Computed values

Crystal, Symmetry, System, Method, Remark, Average volume per atom [A^3/atom], expt.
TaWMo4RhIr, Pmm2, -, DFT (r2SCAN), -, 15.6, -
HgBe₂SSe₂, Cmc2₁, -, DFT (r2SCAN), -, 19.5, -
LuHBrI, P-3m1, ordered P-3m1 structure with 15% unlike-atom pairs, HSE06+D3, -, 24.0, -
WRhPd6, P4/mmm, -, SevenNet-l3i5 (machine-learned potential), -, 15.4, -
Ni₃Te₂, Cmcm, -, PET-OMAD-S (machine-learned potential), -, 16.1, Ni3Te2 (P21/m): volume 17.41 Å³/atom (diffraction)
HgF, I4/mmm, -, HSE06+D3, -, 19.2, volume 18.25 Å³/atom (diffraction)
Ag₅FI₄, I4/mmm, -, DFT (r2SCAN), -, 27.8, -
Cu₂Y₂Li, P4/mbm, at 4 GPa, HISS, -, 20.6, -
Ni₂Mg, Fd-3m, -, DFT (r2SCAN), -, 12.7, Ni2Mg (P63/mmc): volume 13.29 Å³/atom (diffraction)
B19 PtTi, Pmma, "biaxial ε_∥ = +2%, (100) plane", MEAM (force field), -, 16.2, unstrained PtTi (Pm-3m): volume 16.26 Å³/atom (diffraction)
Ge₃Si₂C, P3m1, -1.5% uniaxial strain parallel to [0001], DFT (r2SCAN), -, 18.0, -
Co₃Mn₂Ge, P-3m1, -, DFT (r2SCAN), -, 11.5, -
CsCdAlP2, C2/m, -, DFT (r2SCAN), -, 28.4, -
Bi₂Ag₂CuFr₃, P-1, ordered P-1 structure with 33% unlike-atom pairs, PET-MAD-S 1.6 (machine-learned potential), -, 39.1, -
Pt₃YB₂, P6/mmm, -, hybrid DFT (HSE06), -, 14.0, -
Ni₄PdCoPt₂Si₄, Amm2, "biaxial ε_∥ = -1%, (001) plane", hybrid DFT (HSE06), -, 11.9, -
LaRbSe₂, R-3m, -, DFT (PBEsol), -, 33.0, "volume 33.60 Å³/atom (153 K, diffraction)"
Mn₂PbF₆, P-31m, opposite spins on successive (11-20) layers, SCAN+rVV10, -, 15.2, -
γ-MoC, P-6m2, -2% uniaxial strain parallel to [1-100], DFT (PBEsol), -, 10.1, -
PtSeO₄, Cmcm, at 5 GPa, DFT-LDA, -, 10.8, -
AuSbAs, P2₁3, at 4 GPa, PBEsol+SOC, -, 21.3, -
CO₂, P4₂/mnm, -, optB88-vdW, -, 13.6, "CO2 (Pa-3): volume 14.82 Å³/atom (150 K, diffraction)"
Ga4N2PAs, P3m1, P3m1 order with 30% unlike pairs, PET-OMat-S (machine-learned potential), -, 16.7, -
Be₃HgS₃Te, R3m, -, PET-OMat-S (machine-learned potential), -, 19.1, -
Pd5Zn, C2/m, -, PET-OMat-S (machine-learned potential), -, 15.1, -
Ti2CN, C2/m, -1.5% uniaxial strain along [100], CHGNet 0.3.0 (machine-learned potential), -, 9.8, -
CS2, Pbcn, -, CHGNet 0.3.0+D3(BJ) (machine-learned potential), doubtful: it relaxed to a cell whose proportions differ from the given one's by over 8%, 28.9, -
SbNi₂GaO₆, R3, -, DFT-LDA, -, 10.0, -
La₄PTe₃, I4/mmm, -, PET-OMat-S (machine-learned potential), -, 32.6, -
orthorhombic tridymite (SiO₂), C222₁, -2% uniaxial strain parallel to [100], PET-OMat-S (machine-learned potential), -, 15.2, unstrained SiO2 (C2221): volume 15.08 Å³/atom (diffraction)
C10HgMn2O10, P-1, -, rVV10, -, 15.3, volume 16.19 Å³/atom (diffraction)
Rh₃TaB, Pm-3m, -, PET-MAD-S 1.6 (machine-learned potential), -, 13.5, -